Crystal & Symmetry & Case & Functional & Remark & Result & measured \\
\hline
KTlI2 (potassium thallium iodide) & P-3m1 & - & DFT-PBE & without LO-TO splitting & maximum zone-center phonon frequency (no LO-TO splitting) 106 1/cm & - \\
wurtzite CdS & P63mc & - & RPBE+D3 & without LO-TO splitting & maximum zone-center phonon frequency (no LO-TO splitting) 284 1/cm & CdS (F-43m): highest zone-centre phonon = 246 cm⁻¹ (film, 4.1 nm, 100 K, in situ resonant Raman) \\
barium hafnium sulfide (BaHfS3) & P6_3/mmc & - & DFT-PBE & - & min. optical phonon freq. at Γ (imag. as negative) -56.74 1/cm & - \\
MgHgF3 & Pm-3m & - & PET-MAD-S 1.6 (machine-learned potential) & - & cell volume per atom 13 Å3/atom & - \\
Ge1 O6 Si2 & C222 & +0.8% uniaxial strain along [100] & PET-OMat-S+D3(BJ) (machine-learned potential) & - & cell volume per atom 15 Å3/atom & - \\
niningerite (magnesium sulfide) & - & at 10 GPa & PBEsol+D3(BJ)-ATM & - & relative permittivity εr (electronic contribution, averaged over directions) 5.602; direction-averaged n(0) 2.367; linear birefringence (e-ray index minus o-ray index) 0.000 & MgS (Fm-3m) at ambient pressure: refractive index = 2.268 (at 589 nm, 298 K); MgS (rock-salt, Fm-3m) at ambient pressure: electronic permittivity = 5.11 \\
ordered In0.75Ga0.25Sb & P-43m & - & PET-OMat-S (machine-learned potential) & - & bulk elastic modulus 37 GPa & - \\
HfTaNbC3 & P3m1 & -3% uniaxial strain along [0001], other dimensions held & rev-vdW-DF2 & - & electronic DOS in a window of about ±0.2 eV centered on the Fermi energy 0.251 states/eV per atom; total energy per atom referenced to zero strain 18.54 meV/atom; uniaxial stress (+ tensile, − compressive) -17.66 GPa & - \\
Cu1 S1 Se1 & Pca2_1 & +1% biaxial strain in the (001) plane & WC & - & cell volume per atom 17 Å3/atom & - \\
B1 C2 V1 & P6_3mc & - & DFT-PBE & - & cell volume per atom 9 Å3/atom & - \\
ordered VGe0.5Sn0.5 & R3m & - & SevenNet-0 (machine-learned potential) & - & single-crystal elastic constant C11 106.1 GPa; single-crystal elastic constant C12 132.8 GPa; single-crystal elastic constant C13 34.59 GPa; single-crystal elastic constant C33 96.42 GPa; single-crystal elastic constant C44 7.05 GPa & - \\
NaK3H4 & Pmmm & - & DFT-PBE & - & min. optical phonon freq. at Γ (imag. as negative) -144.9 1/cm & - \\